ZnPtSn [F-43m] by WC => volume 19.7 Å³ per atom
Co3Ni5 [P2/m] by r²SCAN => volume 10.6 Å³ per atom
B7N5Sb2 [I-4m2] by GGA-PBEsol => volume 9.2 Å³ per atom
potassium nitrate [R3m] by LDA => volume 13.3 Å³ per atom [measured: volume = 15.04 Å³/atom (123 K, diffraction)]
Ba3Hf2TiO9 [P-3m1] by r2SCAN+rVV10 => volume 13.8 Å³ per atom
MgAuF4 [P21/c] by MS1 => volume 12.8 Å³ per atom
Al2PSb [R3m], at 1 GPa by GGA-PBEsol => volume 24.2 Å³ per atom
Mo4TeSSe6 [Cm] by MACE-MPA-0+D3(BJ) (machine-learned potential) => volume 20.6 Å³ per atom